formula	symmetry	case	functional	volume [Å³ per atom]	measured
PbMgSSe	P2/m	-	DFT (r2SCAN)	24	-
Ta2Si	I4/mcm	-1.6% uniaxial strain along [100]	DFT (r2SCAN)	16	-
NaCl-type zinc sulfide	-	-	PET-OMat-S (machine-learned potential)	17	ZnS (P63mc): volume 19.81 Å³/atom (diffraction)
BaPbTa2Se6	P4/mmm	-	r2SCAN+rVV10	26	-